Computed values

At the r2SCAN+rVV10 level, Al2Ni3PdTa2 [P3m1] (remark: doubtful: the average over energy may be far from the value at the Fermi level itself, and can even change the other way) shows a density of states within about 0.2 eV of the Fermi level of 0.501 states/eV per atom.
At the hybrid DFT (HSE06) level, CmPt2 [Fd-3m] (at 6 GPa) shows a density of states within about 0.2 eV of the Fermi level of 0.310 states/eV per atom, a spin polarisation near the Fermi level of 27.61 % and a largest spin moment on one atom of 6.930 μB.
According to DFT-PBEsol, L10 NiFe [P4/mmm] (+1.2% uniaxial strain along [001]) has a density of states within about 0.2 eV of the Fermi level of 0.634 states/eV per atom, a mean Fermi velocity of 4.486 10⁵ m/s, a spin polarisation near the Fermi level of -31.79 %, a largest spin moment on one atom of 2.549 μB, an energy relative to the unstrained cell of 0.966 meV/atom and a uniaxial stress, positive in tension of 2.436 GPa. Experimentally, unstrained NiFe (alloy, Fm-3m) has an ordered moment of 2.6 μB (for Fe, neutron diffuse scattering).
According to rVV10, Bi2SbGaTe6 [R3m] has a density of states within about 0.2 eV of the Fermi level of 0.196 states/eV per atom.
At the hybrid DFT (HSE06) level, MgEuSb [I4/mmm] shows a density of states within about 0.2 eV of the Fermi level of 0.170 states/eV per atom, a spin polarisation near the Fermi level of 39.38 % and a largest spin moment on one atom of 6.715 μB.
According to DFT-PBEsol, Ag2CaGeO4 [I222] has a density of states within about 0.2 eV of the Fermi level of 0.075 states/eV per atom.
According to r2SCAN+D3(BJ), AuAgS2 [C2/m] (+1.5% biaxial strain in the (010) plane) has a density of states within about 0.2 eV of the Fermi level of 0.084 states/eV per atom, an energy relative to the unstrained cell of 1.824 meV/atom and a mean in-plane stress, positive in tension of 1.017 GPa.
According to DFT (r2SCAN), Cu3BiS4 [I-42m] has a density of states within about 0.2 eV of the Fermi level of 0.606 states/eV per atom.
According to hybrid DFT (HSE06), CuCo3W2 [R-3m] has a density of states within about 0.2 eV of the Fermi level of 0.361 states/eV per atom, a spin polarisation near the Fermi level of -9.39 %, a shear modulus (Hill average) of 106.3 GPa, a Young's modulus (Hill average) of 277.9 GPa, an elastic constant C11 of 409.9 GPa and an elastic constant C12 of 176.4 GPa.
According to DFT (r2SCAN), AuAgZr6 [Pm-3] (on the lattice of Ti6AgAu) has a density of states within about 0.2 eV of the Fermi level of 0.954 states/eV per atom.
According to DFT-PBEsol, Cu3Co3Mo4 [P3m1] has a density of states within about 0.2 eV of the Fermi level of 1.042 states/eV per atom, a spin polarisation near the Fermi level of -15.08 % and a largest spin moment on one atom of 1.570 μB.
According to LAK, Pd2PtTe3Se3 [P3m1] has a density of states within about 0.2 eV of the Fermi level of 0.382 states/eV per atom.
According to WC, Ru4WTi5 [P4/mmm] (at 2 GPa) has a density of states within about 0.2 eV of the Fermi level of 0.465 states/eV per atom.
At the DFT (r2SCAN) level, Hg3SnSe2Te2 [P4/mmm] (on the lattice of Pb3SnSe2Te2) shows a density of states within about 0.2 eV of the Fermi level of 0.453 states/eV per atom.
At the DFT (r2SCAN) level, Ti4CuAl [P4/mmm] (+1.5% biaxial strain in the (110) plane, other dimensions held) shows a density of states within about 0.2 eV of the Fermi level of 0.839 states/eV per atom, an energy relative to the unstrained cell of 5.711 meV/atom and a mean in-plane stress, positive in tension of 3.950 GPa.
According to DFT-PBEsol, WC-type NbN [P-6m2] (+0.75% shear strain between [1-100] and [0001]) has a density of states within about 0.2 eV of the Fermi level of 0.125 states/eV per atom, an energy relative to the unstrained cell of 0.438 meV/atom and a shear stress of 1.759 GPa.
At the DFT-PBEsol level, TaZr5Si4 [P4/m] (-1.2% biaxial strain in the (001) plane) shows a density of states within about 0.2 eV of the Fermi level of 0.610 states/eV per atom, an energy relative to the unstrained cell of 4.930 meV/atom and a mean in-plane stress, positive in tension of -3.781 GPa.
At the hybrid DFT (HSE06) level, PbSn2ZnTe4 [P4mm] (at 4 GPa) shows a density of states within about 0.2 eV of the Fermi level of 0.116 states/eV per atom.
At the N12 level, Ni2Ru3Si5 [R-3m] shows a density of states within about 0.2 eV of the Fermi level of 0.752 states/eV per atom.
At the DFT (r2SCAN) level, Al2Hf2C3 [C2/m] shows a density of states within about 0.2 eV of the Fermi level of 0.251 states/eV per atom.
At the r2SCAN+SOC level, InTi4N2S [P-6m2] (+1.2% biaxial strain in the (11-20) plane) shows a density of states within about 0.2 eV of the Fermi level of 0.537 states/eV per atom.
At the DFT-PBEsol level, Ga4MgCa [P6/mmm] shows a density of states within about 0.2 eV of the Fermi level of 0.390 states/eV per atom.
At the r2SCAN+D3(BJ) level, CaCuO2 [Cmmm] (+3% biaxial strain in the (010) plane, other dimensions held) shows a density of states within about 0.2 eV of the Fermi level of 0.277 states/eV per atom, an energy relative to the unstrained cell of 19.25 meV/atom and a mean in-plane stress, positive in tension of 8.409 GPa.
According to DFT (r2SCAN), Bi2AuAgSr2 [P-4m2] (+1% uniaxial strain along [100]) has a density of states within about 0.2 eV of the Fermi level of 0.056 states/eV per atom, an energy relative to the unstrained cell of 0.418 meV/atom and a uniaxial stress, positive in tension of 0.437 GPa.